| compound | symmetry | case | method | result | experiment |
|---|---|---|---|---|---|
| Sn3Ge3N8 | R3 | O substituting for N (next to 3 Sn), 1 in 16 | PBEsol | lattice constant a 10.10 Å; lattice constant c 6.286 Å; mean distance from the doped site to its 3 nearest neighbours 2.040 Å; change in volume per atom 1.518 % | - |
| Li$_{4}$BaN$_{2}$ | I4$_{1}$/amd | - | PBE | lattice constant a 3.857 Å; lattice constant c 28.33 Å; density 3.043 g/cm³; mean distance to the nearest neighbour 2.108 Å; shortest distance between two atoms 1.934 Å | - |
| GaAl3P2As2 | Pm | Si substituting for As (next to 4 Al), 25% Si | r2SCAN | lattice constant a 6.790 Å; lattice constant b 3.923 Å; lattice constant c 6.886 Å; mean distance from the doped site to its 4 nearest neighbours 2.423 Å; change in volume per atom 0.231 % | - |
| CsSrGa4H4 | P2/m | - | PBEsol | lattice constant a 5.426 Å; lattice constant b 4.381 Å; lattice constant c 7.573 Å | - |
| LiPdAl$_{2}$ | Fm$\bar{3}$m | - | r2SCAN | lattice constant a 6.058 Å | a = 6.046 Å (diffraction) |
| ordered Hf$_{0.5}$Ti$_{0.5}$Si$_{2}$ | Amm2 | - | PBEsol | lattice constant a 3.599 Å; lattice constant b 3.583 Å; lattice constant c 13.88 Å | - |
| GeSi$_{5}$ | P$\bar{1}$ | substitutional C impurity at the Ge site (C$_\text{Ge}$), sublattice concentration 1/4 | PBEsol | lattice constant a 3.808 Å; lattice constant b 6.596 Å; lattice constant c 10.05 Å; mean distance from the doped site to its 4 nearest neighbours 2.044 Å; change in volume per atom -5.274 % | - |
| HfZr4N5 | C2/m | O substituting for N (site 2 of 3), 1 in 15 | PBEsol | lattice constant a 5.556 Å; lattice constant b 16.07 Å; lattice constant c 3.209 Å; mean distance from the doped site to its 6 nearest neighbours 2.335 Å; change in volume per atom 0.041 % | - |
| α-cristobalite GeO2 | P41212 | - | r2SCAN | lattice constant a 4.983 Å; lattice constant c 7.114 Å; density 3.935 g/cm³; mean distance to the nearest neighbour 1.744 Å; shortest distance between two atoms 1.744 Å | a = 4.99, c = 7.06 Å (α-cristobalite type); GeO2 (amorphous, glass): density 3.65 g/cm³ |
| NaBa6Sc | P-6m2 | - | PBE | lattice constant a 8.439 Å; lattice constant c 6.872 Å | - |
| TiGeSi | Fdd2 | substitutional Zr impurity at the Ti site (Zr$_\text{Ti}$), 25% Zr doping | r2SCAN | lattice constant a 4.985 Å; lattice constant b 8.748 Å; lattice constant c 8.549 Å; mean distance from the doped site to its 10 nearest neighbours 2.810 Å; change in volume per atom 4.358 % | - |
| Li$_{2}$ScAg$_{2}$ | C2/m | - | PBEsol | lattice constant a 9.041 Å; lattice constant b 4.086 Å; lattice constant c 6.287 Å; density 5.461 g/cm³; mean distance to the nearest neighbour 2.702 Å; β of the conventional cell 134.0 ° | - |
| Al4Se3S | P3m1 | - | PBE+D3(BJ) | lattice constant a 3.686 Å; lattice constant c 16.11 Å | - |
| C$_{2}$Si$_{3}$ | Cm | substitutional B impurity at the Si site (B$_\text{Si}$) (site 2 of 6), 16.7% B doping | PBEsol | lattice constant a 16.48 Å; lattice constant b 3.063 Å; lattice constant c 4.512 Å; mean distance from the doped site to its nearest neighbour 1.597 Å; change in volume per atom -7.809 % | - |
| ordered GaP$_{0.5}$Sb$_{0.5}$ | P$\bar{4}$m2 | substitutional Ge impurity at the Ga site (Ge$_\text{Ga}$) (site 4 of 5), 12.5% Ge doping | PBEsol | lattice constant a 4.154 Å; lattice constant c 22.39 Å; mean distance from the doped site to its 4 nearest neighbours 2.385 Å; change in volume per atom 0.351 % | - |
| Ga$_{3}$P$_{2}$Sb | Imm2 | - | PBEsol | lattice constant a 3.995 Å; lattice constant b 11.98 Å; lattice constant c 5.656 Å; density 4.818 g/cm³; mean distance to the nearest neighbour 2.396 Å; mean distance from P to its 4 nearest neighbours 2.376 Å | - |
| ordered In$_{0.75}$Ga$_{0.25}$N | Pm | substitutional Al impurity at the Ga site (Al$_\text{Ga}$), sublattice concentration 1/4 | LDA | lattice constant a 5.535 Å; lattice constant b 3.403 Å; lattice constant c 5.932 Å; mean distance from the doped site to its 4 nearest neighbours 1.926 Å; change in volume per atom -0.416 % | - |
| TiSiC$_{2}$ | P3m1 | - | PBE | lattice constant a 3.197 Å; lattice constant c 16.02 Å | - |
| Fe$_{6}$PtPd | P4/mmm | substitutional Ag impurity at the Pt site (Ag$_\text{Pt}$), sublattice concentration 1/4 | PBE | lattice constant a 5.283 Å; lattice constant c 3.733 Å; mean distance from the doped site to its 12 nearest neighbours 2.661 Å; change in volume per atom 0.265 % | - |
| ZrSnSe$_{2}$Te$_{2}$ | P2/m | - | PBE+D3(BJ) | lattice constant a 6.808 Å; lattice constant b 3.817 Å; lattice constant c 7.039 Å; density 6.021 g/cm³; mean distance to the nearest neighbour 2.794 Å; β of the conventional cell 110.1 ° | - |
| SbNbO$_{4}$ | Pna2$_{1}$ | substitutional Sn impurity at the Sb site (Sn$_\text{Sb}$), 12.5% Sn doping | r2SCAN | lattice constant a 5.573 Å; lattice constant b 4.946 Å; lattice constant c 11.87 Å; mean distance from the doped site to its 5 nearest neighbours 2.184 Å; change in volume per atom -0.043 % | - |
| zircon-type ScPO$_{4}$ | - | - | PBEsol | lattice constant a 6.587 Å; lattice constant c 5.779 Å; density 3.706 g/cm³; mean distance to the nearest neighbour 1.647 Å; shortest distance between two atoms 1.546 Å | a = 6.574, c = 5.791 Å (diffraction), density 3.7 g/cm³ (tetragonal) |
| β-BaZn2As2 | I4/mmm | - | PBEsol | lattice constant a 4.082 Å; lattice constant c 13.32 Å | a = 4.12, c = 13.578 Å (powder, XRD) |
| orthorhombic NaTaO$_{3}$ | Pnma | - | PBE | lattice constant a 5.584 Å; lattice constant b 7.861 Å; lattice constant c 5.528 Å; density 6.897 g/cm³; mean distance to the nearest neighbour 2.086 Å; mean distance from Ta to its 6 nearest neighbours 1.998 Å | a = 3.88 Å (perovskite, slightly distorted cubic, 298 K, pseudocubic cell, on the paper's own axes), density 7.127 g/cm³ (single crystal) |